Compound & Symmetry & Case & Theory & Result & measured \\
\hline
monoclinic lead gallium oxide PbGa2O4 & Cc, no. 9 & +0.75% biaxial strain parallel to (001) & PET-OMat-S (machine-learned potential) & mean atomic volume 16 Å^3/atom & unstrained PbGa2O4 (P1): volume 15.07 Å³/atom (diffraction) \\
rhombohedral yttrium scandium gallium nitride YSc3GaN5 & R3m, no. 160 & - & DFT (PBEsol) & heat of formation -1.6 eV per atom & - \\
monoclinic strontium vanadium bismuth oxide Sr4V2BiO9 & Cm, no. 8 & - & DFT (r2SCAN) & maximum local spin moment 1.240 μB & - \\
CsCl-type CuZr & - & - & DFT (PBE) & heat of formation -0.1 eV per atom & - \\
orthorhombic Fe-Co-Pd-Ni compound FeCoPdNi & Pmmm, no. 47 & - & DFT (PBEsol) & density of states N(E) averaged over approximately EF ± 0.2 eV 0.730 states/eV per atom; ⟨vF⟩ 3.447 10⁵ m/s; electron spin polarization in an energy window around EF -60.51 %; maximum local spin moment 2.858 μB & - \\
orthorhombic copper iron tin sulphide & Fmm2, no. 42 & uniaxial strain ε = +0.5% along [100] & DFT (PBEsol) & mean atomic volume 19 Å^3/atom & unstrained Cu2FeSnS4 (P-42m): volume 19.84 Å³/atom (diffraction) \\
tetragonal Na-Pb compound NaPb3 & P4/mmm, no. 123 & -0.75% biaxial strain parallel to (110) & DFT (PBEsol) & average in-plane stress (tensile positive) -0.257 GPa & - \\
orthorhombic Ga2S2Se & Imm2, no. 44 & +2.4% biaxial strain parallel to (100) & DFT (PBE) & unit cell dimension a 3.738 Å; lattice parameter b 11.91 Å; unit-cell edge length c 5.629 Å; density 3.745 g/cm^3; mean nearest-neighbour distance 2.373 Å; shortest Ga–neighbor distance in the first coordination shell 2.372 Å & - \\